Computed values

Crystal	Symmetry	Case	experimental value	Functional	Volume [Å³ per atom]
ZrPt2O6	P-31m	-	-	AM05	11.4
Au₂PdZn₂	R-3m	-	-	r²SCAN+D3(BJ)	15.2
Au₂MoPd₂	P-3m1	-	-	EAM (force field)	16.2
HgMgS₂	R3m	pressurized to 4 GPa	-	DFT-PBEsol	22.6
HgMg₂O₅Zn₂	R3m	pressurized to 6 GPa	-	DFT-PBEsol	12.2
Pt₂RuZn₃Zr₃	P-62m	-	-	DFT-r2SCAN	17.1
C₃Si₂Ta	P6₃mc	-	-	MS-PBEl	11.7
As₂Cd	I4₁22	-0.75% strain applied along the [110] axis	-	DFT-HSE06	25.4
chalcopyrite CuGaS₂	-	-	volume = 18.72 Å³/atom (diffraction)	DFT-PBEsol	18.3
HRhS₂	Pmn2₁	+2% (010) biaxial strain	-	r²SCAN+D3(BJ)	15.9
Co₃GaSc₂	R-3m	-0.5% strain applied along the [1-100] axis	-	DFT-PBEsol	13.6
Au₃Ni₂Ti₃	P-62m	-	-	DFT-PBEsol	14.9
TiNiCuAl	F-43m	+1% biaxial strain in the (001) plane	-	DFT-PBEsol	12.8
CdHg₂Se₅Zn₂	R3m	-	-	SevenNet-l3i5 (machine-learned potential)	27.7
Ti2Cr	Cmcm	-	-	DFT-HSE06	15.1
BaNa₂O₂	P-3m1	-	-	DFT-r2SCAN	16.8